Formula  Symmetry  Case  Method  Remark  Result  experimental value
AuAsTe  Pca2_1  free-standing 2D crystal, 2-layer-thick film  r²SCAN+rVV10  -  cleavage energy E_cl 0.4 J m⁻²  -
Mg2SiO4  Fddd  -  HSE06  -  formation energy -2.8 eV atom⁻¹  Mg2SiO4 (Pnma): formation enthalpy = -2177 kJ/mol (298 K, Kubaschewski's thermochemical tables)
Rb2NaRhCl6  P-3m1  (10-10) facet, 12.0 Å thick film  LDA  -  EA 3.6 eV  -
MnPtCu2  P4/mmm  neutral manganese-on-platinum antisite (MnPt), periodic cell with 32 atoms  PBEsol  -  average nearest-neighbor outward relaxation at the defect site -0.013 angstrom; greatest distance moved by any host atom 0.033 angstrom  -
CaYAuAg  F-43m  -  PET-OMat-S (machine-learned potential)  -  formation energy -0.6 eV atom⁻¹  -
Ca2Pd3Ag  P6_3/mmc  neutral silver-site vacancy (VAg), periodic cell with 36 atoms  HSE06  -  DOS near E_F (about ±0.4 eV) 0.291 states/eV per atom  -
Hf3TiMn3Ir  Pmmm  -  r2SCAN  doubtful  DOS near E_F (about ±0.4 eV) 0.703 states/eV per atom; spin polarization near the Fermi level -65.38 %; largest single-site spin moment (m_max) 1.419 μ_B; formation energy referenced to the Pmmm phases of Hf4Mn3Ir and Ti4Mn3Ir 23.07 meV/atom  -
Sc5SnBi4  I4/m  (110) facet, 6.6 Å thick film  r2SCAN  -  surface formation energy 0.8 J m⁻²  -
ordered PbS0.25Se0.5Te0.25  Cmmm  substitutional phosphorus on the selenium site (PSe), substitution level 1/8  PBEsol  -  substitutional energy 1.8 eV  -
LiUN2  I4_1/amd  (001) facet, 11.0 Å thick film  PBEsol  -  net magnetization 0.2 Bohr magnetons per atom  -
TaPt2  I4/mmm  -  r2SCAN  -  cell volume per atom 16 Å³ per atom  TaPt2 (Cmcm): volume = 15.90 Å³/atom (diffraction)
Ra2MnF6  P-3m1  neutral hydrogen interstitial (H_i), periodic cell with 27 atoms  r2SCAN  -  calculated widest DOS gap near the Fermi level E_F 2.367 eV; calculated HOMO-LUMO gap 2.367 eV  -
SiGe  Pmmn  Bi substituting for Si, 1 in 16  r2SCAN  -  calculated widest DOS gap near the Fermi level E_F 0.292 eV; calculated HOMO-LUMO gap 0.000 eV  Si0.5Ge0.5 (alloy, amorphous): optical gap = 1.43 eV (film, hydrogenated a-Si,Ge:H, about 50 at.% Ge, magnetron sputtered, Tauc plot)
Cs5Nb2S4Br9  Immm  -  HSE06  -  calculated widest DOS gap near the Fermi level E_F 2.897 eV; calculated HOMO-LUMO gap 2.897 eV  -
orthorhombic perovskite LaMnO3  -  substitutional cadmium on the manganese site (CdMn), substitution level 1/8  LC-ωPBE  -  calculated HOMO-LUMO gap 6.712 eV; cell spin magnetic moment 27 μ_B; largest single-site spin moment (m_max) 4.334 μ_B  -
Hf6Si2P  P-62m  -  SOGGA  doubtful: it includes the strain energy of another functional's geometry  formation energy -0.9 eV atom⁻¹  -